Calculated properties

Crystal	Space group	System	measured	Theory	Remark	Result
CaMg2In	F-43m	-	-	r2SCAN	-	shear modulus 23.7 GPa; elastic modulus (E) 59.0 GPa; Poisson's ratio σ 0.24; density 3.40 g/cm3; bulk modulus (K) 38.5 GPa; AU 1.8
MnPt6In	Fm-3m	-	-	r2SCAN	-	optical reflectivity R at 450 nm 64 %; optical reflectivity R at 550 nm 66 %; optical reflectivity R at 633 nm 64 %; optical reflectivity R at 650 nm 63 %
Li3NpSn2S6	C2/m	237Np Mössbauer spectroscopy	-	r2SCAN	-	neptunium isomer shift referenced to NpAl2 -4 mm/s
CsSrIrCl6	P312	-	-	HSE06	-	calculated direct band gap 3.87 eV; calculated Eg (with SOC) 3.60 eV; calculated minimum direct band gap with spin-orbit coupling 3.60 eV
Ca11Zn6Sb12	C2/m	-	-	r2SCAN+rVV10	-	number of 3d electrons per zinc atom in filled states 10; occupied Zn 3d band center relative to the valence band maximum -7.72 eV; number of 5s electrons per antimony atom in filled states 1.8; occupied Sb 5s band center relative to the valence band maximum -9.38 eV; number of 5p electrons per antimony atom in filled states 4.7; occupied Sb 5p band center relative to the valence band maximum -2.41 eV
Sc5MgIn2	Amm2	-	-	r2SCAN	-	formation enthalpy -0.34 eV atom⁻¹
C7H15N3O6	P1	-	-	r2SCAN+rVV10	-	number of 2p electrons per nitrogen atom in filled states 4.0; occupied N 2p band center relative to the valence band maximum -5.76 eV
Ca2Cr2O7	P-1	-	-	r2SCAN+U	-	shortest Cr–O bond length 1.62 Å; shortest Ca–O bond length 2.27 Å
CuZn3Al12	P4/mmm	-	-	r2SCAN	-	interband ε2 at 0.5 eV 92; interband ε2 at 0.75 eV 49; interband ε2 at 1 eV 27; interband ε2 at 1.25 eV 16; interband ε2 at 1.5 eV 15; interband ε2 at 2 eV 36
BaAl2Te4	Cccm	-	-	r2SCAN+rVV10	-	Pugh ratio (K/G) 1.63; speed of sound (longitudinal) 3.17 km s⁻¹; transverse speed of sound 1.84 km s⁻¹; vm 2.04 km s⁻¹; T_Debye 185 K; amorphous limit of the lattice thermal conductivity 0.35 W/mK
NiIn3	Cmcm	-	-	r2SCAN	-	electric field gradient Vzz at Ni -1.29 ×10²¹ V/m²; ηQ(Ni) 0.49; absolute value of eQV_zz/h at the nickel nucleus 5.05 MHz; maximum nickel nuclear quadrupole resonance (NQR) frequency 2.62 MHz
C18H18Br2N2O2	P-1	-	-	r2SCAN+rVV10	-	electric field gradient Vzz at O -15.1 ×10²¹ V/m²; ηQ(O) 0.29; absolute value of eQV_zz/h at the oxygen nucleus 9.37 MHz; maximum oxygen nuclear quadrupole resonance (NQR) frequency 2.77 MHz; electric field gradient Vzz at N -7.17 ×10²¹ V/m²; ηQ(N) 0.36
Ba6IrO2	C2/c	-	-	r2SCAN+rVV10	-	Ba 5d partial density of states at the Fermi level per eV per Ba atom 0.45; Ir 5d partial density of states at the Fermi level per eV per Ir atom 0.073; O 2p partial density of states at the Fermi level per eV per O atom 0.031
K3B3O4(OH)4·2H2O	Cmc21	-	volume 10.34 Å³/atom (296 K, diffraction)	r2SCAN	-	average volume per atom 9.9 A^3/atom
BaPdPt2	R-3m	-	-	r2SCAN	-	average Bader volume per Ba atom 22.1 Å^3; average Bader volume per Pd atom 17.5 Å^3; average Bader volume per Pt atom 20.7 Å^3
wurtzite boron phosphide	-	-	BP (F-43m): smallest direct gap 4.25 eV (film, photo- and electroreflectance)	GW (G₀W₀@r2SCAN)	-	calculated direct band gap 3.80 eV; spectral weight of the quasiparticle peak at the VBM 0.80; quasiparticle renormalization factor Z at the CBM 0.82
Cs2RbP2	C2/c	-	-	r2SCAN+rVV10	-	average volume per atom 37.0 A^3/atom
Fe3RuAl4	P4/mmm	-	-	r2SCAN	-	shortest Fe–Al bond length 2.50 Å; shortest Ru–Al bond length 2.56 Å
Pd4Cu5Sb	P-1	-	-	r2SCAN	-	maximum ρλ over the transport axes 20.6 ×10⁻¹⁶ Ω m²
Y3Ni7Cu2	R-3m	-	-	r2SCAN	-	C11 213 GPa; C12 113 GPa; C13 91.7 GPa; C33 237 GPa; C44 48.8 GPa; C14 9.1 GPa
Sm2OSeF2	P6_3/m	-	-	HSE06	4f levels left out	calculated E_gap 3.73 eV
BaIn(AsO4)2	C2/m	-	-	r2SCAN	-	volume dependence of the magnetic moment, ∂ln m/∂ln V 0.08; bulk modulus (K) 42.1 GPa
NH4NaLi2(SO4)2	C2	-	-	r2SCAN	-	CBM effective mass 0.61 mₑ
Au4Zn8Ga	Pmm2	-	-	r2SCAN	-	hyperbolic spectral bandwidth Δ(ħω) 0.00 eV; mean imaginary dielectric constant ε₂ due to interband transitions at wavelengths of 800 to 2500 nm 57